Simulation summary

CuBiTeSe in Pmc2_1, +3% biaxial strain parallel to (100) | GGA-PBEsol | strain energy E_s 7.399 meV per atom | average in-plane stress (σ_xx + σ_yy)/2 (tensile > 0) 1.414 GPa
Sr2TiNbO6 in P4/mmm, -0.8% biaxial strain parallel to (100) | r2SCAN meta-GGA | N(E) within ~0.2 eV of E_F 0.201 states/eV per atom
IrPt2 in Immm | GGA-PBE | cell length a 2.799 Å | b-axis lattice constant 3.914 Å | unit-cell edge length c 8.329 Å | density 21.20 g cm⁻³ | average nearest-neighbor distance 2.755 Å | shortest Ir–neighbor distance in the first coordination shell 2.770 Å
KI in Fm-3m | SCAN | direction-averaged hole mass m_h (harmonic mean) 1.076 m0
WMoN2 in P3m1 | GGA-PBE | minimum optical phonon frequency ω_min at the Γ point (imaginary modes negative) 93.31 1/cm
SnGeSi in P3m1, uniaxially strained by +1.2% along [0001] | GGA-PBE | volume per atom 27 Å³ per atom
CuZr2 in C2/m | PET-OMAD-S (machine-learned potential) | volume per atom 19 Å³ per atom [measured: CuZr2 (I4/mmm): volume = 19.33 Å³/atom (diffraction)]
AgSbS2 in R3m | r2SCAN meta-GGA (remark: doubtful) | electron band mass 4.01 m0
SbBP2 in P-4m2 | GGA-PBE | density 4.422 g cm⁻³ | average nearest-neighbor distance 2.209 Å | cell length a 3.129 Å | unit-cell edge length c 7.463 Å | mean Sb-site bond distance (CN = 4) 3.026 Å
cubic LaAlO3, +4.5% biaxial strain parallel to (111) | LAK | volume per atom 12 Å³ per atom [measured: unstrained LaAlO3 (Pm-3m): volume = 11.08 Å³/atom (diffraction)]
Zn2SSe in P3m1, -0.5% biaxial strain parallel to (0001) | GGA-PBE | direction-averaged hole mass m_h (harmonic mean) 0.322 m0 | strain energy E_s 0.440 meV per atom | average in-plane stress (σ_xx + σ_yy)/2 (tensile > 0) -0.658 GPa
GeSi2O6 in C2, uniaxially strained by -3% along [100] | SCAN (remark: doubtful) | direction-averaged hole mass m_h (harmonic mean) 4.427 m0
Li2AuAgCd4 in R3m | GGA-PBE | N(E) within ~0.2 eV of E_F 0.291 states/eV per atom
KCuO in I4/mmm | GGA-PBEsol | cell length a 9.211 Å | unit-cell edge length c 5.474 Å | density 3.393 g cm⁻³ | average nearest-neighbor distance 2.108 Å [measured: a = 9.35, c = 5.44 Å (diffraction); KCuO (KAgO type, I-4m2): density = 3.32 g/cm³ (X-ray density)]
CsCl-type RuSi, -1% biaxial strain parallel to (001) | RPBE | strain energy E_s 4.394 meV per atom | average in-plane stress (σ_xx + σ_yy)/2 (tensile > 0) -5.509 GPa
zinc-blende SiGe, +3.6% biaxial strain parallel to (110) | GGA-PBE | strain energy E_s 29.28 meV per atom | average in-plane stress (σ_xx + σ_yy)/2 (tensile > 0) 5.573 GPa